Calculated properties

With DFT (PBEsol), we obtain for Fe3GaSi2 [P6/mmm] a cell volume per atom of 13 A^3/atom.
With r2SCAN+SOC, we obtain for Mg3SnZn2 [P4/mmm] a cell volume per atom of 19 A^3/atom.
Calculations on WMo2STe5 [Cm] with BEEF-vdW yield a cell volume per atom of 26 A^3/atom.
Calculations on BCTaV [P-6m2] with DFT (r2SCAN) yield a cell volume per atom of 13 A^3/atom.
Calculations on Al5NPAs3 [Cm] with mBEEF yield a cell volume per atom of 19 A^3/atom.
With EAM (force field), we obtain for Mo4TaW3 [Pmmm] (under biaxial strain of -0.75% in the (100) plane) a cell volume per atom of 16 A^3/atom.
With DFT (PBEsol), we obtain for Ge6S2Se3Te [C2/m] a cell volume per atom of 22 A^3/atom.
Calculations on OTe3Zn4 [P-43m] (under biaxial strain of +3% in the (001) plane) with AM05 yield a cell volume per atom of 24 A^3/atom.
Calculations on AgNaPo [P4/nmm] with rSCAN yield a cell volume per atom of 27 A^3/atom.
Calculations on anatase titanium dioxide (under biaxial strain of -1.6% in the (001) plane) with PET-OMat-S (machine-learned potential) yield a cell volume per atom of 12 A^3/atom. Experiment gives unstrained TiO2 (I41/amd) a volume of 11.37 Å³/atom (298 K, diffraction).
With MACE-MPA-0 (machine-learned potential), we obtain for Al8NiPt3 [Pm-3m] a cell volume per atom of 17 A^3/atom.
Calculations on ordered Sc0.75Al0.25N [Pm-3m] with DFT (r2SCAN) yield a cell volume per atom of 11 A^3/atom.